Au3Lu3Sb4 (I-43d) / PBEsol, Reuss's bound at 300 K / Reuss-averaged bulk modulus at 300 K (PBEsol): 88.3 GPa
tetragonal lanthanum dicarbide / PBEsol, Reuss's bound at 300 K / Reuss-averaged bulk modulus at 300 K (PBEsol): 93.7 GPa [observed: bulk modulus 76.3 GPa (tetragonal CaC2-type, 300 K, synchrotron powder XRD in diamond anvil cell)]